1. ordered GeTe$_{0.5}$S$_{0.5}$ [P4/mmm, no. 123]: DFT-PBEsol (remark: doubtful: the cell and its end members may not have kept one structure) mixing energy relative to GeS and GeTe in the Fm-3m structure 108.1 meV/atom
2. Ga$_{6}$PAs$_{5}$ [Cm, no. 8], (010) face, film 6.1 angstroms in thickness: HSE06@PBE calculated electronic band gap 0.97 eV
3. zinc-blende GaP [F-43m], (110) surface, 3.8 Å film: rSCAN calculated E$_{g}$^dir 2.415 eV [experimental value: bulk GaP (F-43m): smallest direct gap 2.9 eV (0 K)]
4. SnSSe [P1]: r²SCAN+rVV10 calculated width of the largest electronic gap close to E$_{F}$ 0.979 eV, calculated energy gap between occupied and unoccupied states 0.979 eV [experimental value: SnSSe (alloy, P-3m1): band gap 1.59 eV (nanostructure, diffuse reflectance)]
5. CrB$_{4}$ [Immm, no. 71], (110) face, film 7.2 angstroms in thickness: DFT (LDA) (remark: doubtful) work function 5.49 eV
6. Sc2BiAlO6 [R3]: DFT-PBE hole effective mass (harmonic mean over directions) 3.200 m0
7. ordered MoS$_{1.5}$Se$_{0.5}$ [P-1, no. 2], W-for-Mo substitution (W$_\text{Mo}$) (next to 4 S and 2 Se), sublattice concentration 1/8: PBE+D3(BJ) substitutional energy 0.22 eV
8. fcc Sc: DFT-r2SCAN ν$_{VRH}$ 0.347, polycrystalline longitudinal sound velocity 5.030 km s⁻¹, transverse wave speed c$_{T}$ in a polycrystalline solid 2.436 km s⁻¹, θ$_{D}$ from the mean sound velocity 278.4 K [experimental value: Sc (P63/mmc): longitudinal speed of sound 5.57 km/s, transverse speed of sound 3.07 km/s; Sc (hcp, α, P63/mmc): Poisson's ratio 0.279 (298 K); Sc (α, P63/mmc): Debye temperature 345.3 K (0 K, calorimetric)]
9. Ti7WC4 [R3m]: optB88-vdW near-Fermi-level density of states (DOS, window half-width ≈ 0.4 eV) 0.645 states/eV per atom
10. L12 ScAl$_{3}$ [Pm-3m, no. 221], (111) face, film 7.1 angstroms in thickness: DFT-PBE (remark: doubtful: it includes the strain energy of another functional's geometry) E$_{surf}$ 1.28 J/m^2
11. Bi$_{2}$Se$_{3}$, nanosheet, at an in-plane biaxial strain of +1%: DFT-PBE CBM depth below vacuum 5.24 eV
12. LuPdIn [P-62m]: DFT (LDA) near-Fermi-level density of states (DOS, window half-width ≈ 0.4 eV) 0.575 states/eV per atom